Within r2SCAN, Ga3La2Sc (P4/mmm, No. 123) is found to have an average volume per atom of 23.9 Å3/atom.

Within HSE06, Ga6NP4As (R3, No. 146) is found to have an average volume per atom of 18.9 Å3/atom.

Within MACE-MPA-0 (machine-learned potential), Ta2AlCo5 (C222) (+1.2% uniaxial strain along [100]) is found to have an average volume per atom of 12.7 Å3/atom.

zinc germanium dinitride (ZnGeN2) (R-3m, No. 166) was studied in PBEsol, where its average volume per atom equals 9.5 Å3/atom. As measured, ZnGeN2 (Pna21) has a volume of 11.40 Å³/atom (diffraction).

NbZrGe (P4/nmm, No. 129) was studied in vdW-DF2, where its average volume per atom equals 20.0 Å3/atom.

Within r2SCAN, strontium hafnium oxide (SrHfO3) (R-3, No. 148) (-1% biaxial strain in the (0001) plane) is found to have an average volume per atom of 14.6 Å3/atom.

Within HSE06, Ga2Al2As3Sb (Cmm2) (+2% uniaxial strain along [010]) is found to have an average volume per atom of 24.7 Å3/atom.

ordered Mg0.25Zn0.75O (P3m1, No. 156) (+1.5% uniaxial strain along [0001]) was studied in CHGNet 0.3.0 (machine-learned potential), where its average volume per atom equals 12.4 Å3/atom.